DFT results

With r2SCAN meta-GGA, we obtain for Cu3Sn2Bi(10-10) surface in P63/mmc (3.6 Å thick film) a mean distance to the nearest neighbour of 2.581 Å, a distance between the film's outermost nuclei of 2.204 Å and a shortest distance between two atoms of 2.524 Å.

With HSE06 hybrid DFT, we obtain for Cs2PdHgBr6 in I4/mmm a calculated widest gap near the Fermi level of 2.579 eV and a calculated gap between filled and empty levels of 2.579 eV.

With PET-OMat-S (machine-learned potential), we obtain for the (311) surface of Ag in Fm-3m (8.6 Å film) a surface energy of 0.8 J/m². When Ag (Fm-3m) is measured, the mean surface energy is 1.14 J/m².

With MACE-MPA-0 (machine-learned potential), we obtain for TiMoN in P4/nmm a bulk modulus of 227 GPa.

With HISS+SOC, we obtain for a freestanding sheet of ZrOTe in P4/nmm (1L) a mean electron effective mass of 1.09 electron masses.

With r2SCAN+SOC, we obtain for YNi2Al3 in P6/mmm a density of states within about 0.4 eV of the Fermi level of 0.432 states/eV per atom.

With r2SCAN meta-GGA, we obtain for neutral lithium at an interstitial site in Ga4NAs3 in Amm2 (cell size N_atoms = 32) a largest shift of a host atom of 1.329 Å.

Calculations on a tin-on-silicon substitution (site 2 of 2) in YSi3 in I4/mmm (site fraction 1/24) with r2SCAN+rVV10 yield a density of states within about 0.4 eV of the Fermi level of 0.344 states/eV per atom.

Calculations on K2MgH3F(010) surface in Immm (10.1 Å thick film) with HSE06 hybrid DFT yield a calculated smallest direct gap of 3.300 eV.

Calculations on an iridium-on-silicon substitution (site 3 of 4) in 8H-SiC (12.5% Ir substitution) with r2SCAN meta-GGA (remark: doubtful) yield a net spin moment of the cell of 0.100 μB and a largest spin moment on one atom of 0.081 μB.

With r2SCAN+D4, we obtain for Mg2Zn2CdO5 in Imm2 a mean electron effective mass of 0.26 electron masses.

Calculations on paramontroseite VO2(100) surface in Pnma (4.6 Å thick film) with HSE06 hybrid DFT yield an ionization potential of 7.1 eV.

With r2SCAN+D3(BJ), we obtain for ZrHf2S6 in P-31m a calculated band gap of 1.3 eV.

Calculations on CdBr2 in P63mc with DFT-LDA yield a mean electron effective mass of 0.23 electron masses.

With HSEsol, we obtain for Pd8Au(100) surface in I4/mmm (12.4 Å thick film) a calculated band gap of 0.0 eV.

Calculations on a selenium-on-oxygen substitution in spinel ZnGa2O4 (site fraction 1/16) with r2SCAN meta-GGA yield a substitution energy of 4.9 eV.

Calculations on ordered Ba0.5Sr0.5NiO3 in P-6m2 with LDA+U yield a volume of 12 Å³ per atom.

With r2SCAN meta-GGA, we obtain for a neutral H vacancy (10-fold site) in La2PoH4 in R-3m (49-atom cell, from the pure elements) a formation energy of 1.2 eV.

Calculations on Nb5Mo(110) surface in P4/mmm (6.9 Å thick film) with r2SCAN+SOC yield a surface energy of 2.4 J/m².

With BEEF-vdW, we obtain for HfIrGe in P63mc a density of states within about 0.4 eV of the Fermi level of 0.589 states/eV per atom.

Calculations on Ti substituting for Hf (15-fold site) in Hf2Ni12P7 in P-6 (1 in 4) with r2SCAN-L yield a density of states within about 0.4 eV of the Fermi level of 0.497 states/eV per atom.

With r2SCAN+rVV10, we obtain for tetragonal YC2 in I4/mmm a volume of 14 Å³ per atom. When it is measured, the volume is 13.95 Å³/atom (diffraction).

Calculations on the (0001) surface of Ca2IrZn6 in P-3m1 (11.9 Å film) with vdW-DF-C09 yield a calculated band gap of 0.0 eV.

With GGA-PBEsol, we obtain for Ga5BAs6 in Pm a formation energy of -0.2 eV per atom.

Calculations on a germanium-on-aluminum substitution in Sc9ZrAl2 in P4/mmm (site fraction 1/4) with r2SCAN meta-GGA yield a substitution energy of -0.6 eV.

With WC, we obtain for RbMgBi in P4/nmm (remark: doubtful: it includes the strain energy of another functional's geometry) a formation energy of -0.5 eV per atom.

With HSE06 hybrid DFT, we obtain for a selenium-on-sulfur substitution (site 1 of 2) in BaTi4S8 in R-3m (12.5% Se substitution) a density of states within about 0.4 eV of the Fermi level of 0.395 states/eV per atom.

Calculations on ordered NbCoSi0.25Ge0.75 in P-43m with r2SCAN meta-GGA yield an elastic Debye temperature of 505.1 K.

With HSE06 hybrid DFT, we obtain for MgScGa(110) surface in F-43m (6.8 Å thick film) an ionization potential of 4.1 eV.

With GGA-PBEsol, we obtain for Ir4PtCu in Amm2 a volume of 14 Å³ per atom.

With HSE06 hybrid DFT, we obtain for a tin-on-indium substitution in Ca3Pt8In in R3m (site fraction 1/4) (remark: doubtful: it includes the strain energy of another functional's geometry) a substitution energy of 0.5 eV.

With HSEsol, we obtain for the neutral iron vacancy in ordered Zr0.25Ti0.75Fe in P4/mmm (cell size N_atoms = 32) a density of states within about 0.4 eV of the Fermi level of 0.204 states/eV per atom.